First-principles data

The point defect P_O (site 8 of 8) in ordered Hf₀.₇₅Zr₀.₂₅O₂ in P1, #1 (1 in 16) was studied in DFT (r2SCAN) (remark: doubtful: it includes the strain energy of another functional's geometry), where its substitution energy equals 8.40 eV. The (010) facet of Ca₂SnO₄ in Pbam, #55 (9.7 Å film) was studied in DFT-LDA, where its calculated smallest direct gap equals 2.718 eV. In the lab, bulk Ca2SnO4 (Pbam) shows a band gap of 5.05 eV. The (10-10) facet of K₂Pb₂Si₂O₇ in P-3, #147 (9.9 Å film) was studied in DFT (PBE), where its ionization energy equals 4.55 eV. Hf substituting for In in zinc-blende InSb in F-43m (1 in 16) was studied in DFT (PBE), where its net spin moment of the cell equals 0.925 μB and its largest spin moment on one atom equals 0.677 μB. A neutral H interstitial in BaEuSi4 in P-3m1 (24-atom cell) was studied in DFT (PBE), where its largest shift of a host atom equals 0.249 Å. ordered Ge₁.₅Si₁.₅N₄ in R-3m, #166 was studied in DFT (PBEsol), where its mean electron effective mass equals 0.37 m_e. Within HSE06@PBE, the (110) surface of BeZnO2 in I-42d (7.6 Å film) is found to have an electron affinity of 3.33 eV. NaAgO in I4/mmm, #139 was studied in MACE-MPA-0+D3(BJ) (machine-learned potential), where its volume equals 17.4 Å³/atom. In experiments on it, the volume is 17.43 Å³/atom (diffraction).